Calculated properties

chalcopyrite silver aluminum sulfide | HSE06+D3 | average volume per atom 20.5 Å³/atom [measured: volume 20.80 Å³/atom (diffraction)]
cobalt phosphoselenide (space group Pbca, #61) | r2SCAN+rVV10 | average volume per atom 14.6 Å³/atom
Zr4CuSe4S4 (space group F-43m, #216) | DFT-r2SCAN | average volume per atom 22.6 Å³/atom
AlAuNi2 (space group P4/mmm, #123) | DFT-r2SCAN | average volume per atom 12.8 Å³/atom